Computed values

Calculations on a (010) film of ScZrZn2 (about 14 Å thick ({110} on the underlying cubic axes), with Lu for the outermost Sc) with HSE06 hybrid DFT yield a D(E) averaged from about 0.2 eV below to about 0.2 eV above EF of 0.545 states/eV per atom.
With HSE03, we obtain for the point defect Ge_Mo (6-fold site) in Mo₃B₂ in P4/mbm, tetragonal (4.17% Ge-doped) a D(E) averaged from about 0.4 eV below to about 0.4 eV above EF of 0.420 states/eV per atom.
Calculations on Ta₃B₂ in P4/mbm, tetragonal with r2SCAN+D3(BJ) yield a D(E) averaged from about 0.4 eV below to about 0.4 eV above EF of 0.256 states/eV per atom.
With DFT (PBEsol), we obtain for the point defect Fe_Co in NbIrCo₂ in P4/mmm, tetragonal (1 out of 16) (remark: doubtful) a M_tot per cell of 0.854 Bohr magnetons.
With HISS, we obtain for a (001)-oriented surface of Ti₂V₃C₄ in C2/m, monoclinic (19.0 Å slab) a WF of 3.07 eV.
Calculations on the point defect Se_Al (site 1 of 2) in SrAl₄O₇ in C2/c, monoclinic (1 out of 8) with DFT (PBEsol) yield a substitution energy E_sub of 8.31 eV.
Calculations on Hf₃TiS₃Se₅ in Pm, monoclinic with PET-MAD-S 1.6+D3(BJ) (machine-learned potential) yield a lowest zone-center optical phonon frequency (negative if imaginary) of -28.74 cm^-1.
Calculations on Ca2Au2Al in C2/c with r2SCAN-L (remark: doubtful: it includes the strain energy of another functional's geometry) yield a heat of formation of -0.68 eV atom⁻¹.
With rev-vdW-DF2, we obtain for the point defect Va_Bi (q = 0) (12-fold site) in MgBi₂ in C2/m, monoclinic (cell size N_atoms = 36) (remark: doubtful: the cells may differ in a second way, such as a distortion that only some of them made, so their differences needn't come from the stated change) a D(E) averaged from about 0.4 eV below to about 0.4 eV above EF of 0.414 states/eV per atom.
With MACE-MPA-0 (machine-learned potential), we obtain for a (0001)-oriented surface of Sc₂Pd₂Sn in R3̄m, rhombohedral (4.9 Å slab) a specific surface energy of 1.11 J/m².
Calculations on a (112̄0)-oriented surface of MgCdHg₂Te₄ in R3m, rhombohedral (9.2 Å slab) with WC (remark: doubtful: it includes the strain energy of another functional's geometry) yield a specific surface energy of 0.31 J/m².
With HSE06 hybrid DFT, we obtain for a (101̄0)-oriented surface of Y₃PtIn₃Sn₂ in P6̄2m, hexagonal (13.0 Å slab) (remark: doubtful: it includes the strain energy of another functional's geometry) a specific surface energy of 0.67 J/m².
Calculations on the (001) surface of Sr5Ga2 in C2/c (8.1 Å film) with optB88-vdW (remark: doubtful: it includes the strain energy of another functional's geometry) yield a specific surface energy of 0.60 J/m².
With PET-OMat-S (machine-learned potential), we obtain for ScIn₃Ti₂Zn₂N₂ in Fmmm, orthorhombic a largest normal-mode wavenumber at the simulation cell's Brillouin-zone center of 566.6 cm^-1.
With OFR2, we obtain for ZrMo₂O₈ in C2/m, monoclinic (remark: doubtful: it relaxed to a cell whose proportions differ from the given one's by over 8%) a theoretical bandgap energy of 2.87 eV.
With r2SCAN meta-GGA, we obtain for the point defect Va_Al (q = 0) (next to 2 As and 2 P) in Ga₂Al₂P₃As in Pm, monoclinic (32-atom supercell, elemental reference states) a ΔEf of 4.80 eV.
With PBE0, we obtain for the point defect Te_Se (site 3 of 3) in orthorhombic Cu₂CdGeSe₄ (1 out of 16) (remark: doubtful) a theoretical largest Eg near the Fermi energy of 1.592 eV. When undoped Cu2CdGeSe4 (Pmn21) is measured, the band gap is 1.27 eV (powder, external quantum efficiency edge).
Calculations on NiCu₂Si in I4̄m2, tetragonal with DFT (PBEsol) yield a compression modulus of 194 GPa.
Calculations on a (001)-oriented surface of Au₅Ag₆Zn in Immm, orthorhombic (12.0 Å slab) with DFT (PBEsol) yield a D(E) averaged from about 0.2 eV below to about 0.2 eV above EF of 0.261 states/eV per atom.
Calculations on Ba3Sr4 in I4/mmm with r2SCAN+SOC yield a D(E) averaged from about 0.4 eV below to about 0.4 eV above EF of 1.424 states/eV per atom.
Calculations on a (100)-oriented surface of Sc₄Ge₂O in I4/mmm, tetragonal (10.3 Å slab) with r2SCAN meta-GGA yield a specific surface energy of 1.29 J/m².
With DFT (PBEsol), we obtain for the point defect Va_S (q = 0) in NaMgSO₄F in C2/c, monoclinic (cell size N_atoms = 32) a threshold energy for strong absorption (10 per micrometer) of 2.294 eV, a reflectance R at λ = 589 nm of 13.47 %, a real refractive index (589 nm) of 2.108, an absorption index k at 589 nm of 0.293, a real refractive index (193 nm) of 1.606 and an absorption index k at 193 nm of 0.040.
With HSE06 hybrid DFT, we obtain for a (010)-cut slab of Co₅Pt₆Cu (thickness ≈ 11 Å, indexed as {110} in the underlying tetragonal cell) (remark: doubtful: the cells may be in different spin or electronic states, so their differences needn't come from the stated change) a net magnetization of 1.14 μB per atom.
With mBEEF, we obtain for Cd2HgTe3 in Pmn21 a theoretical Eg^dir of 0.339 eV.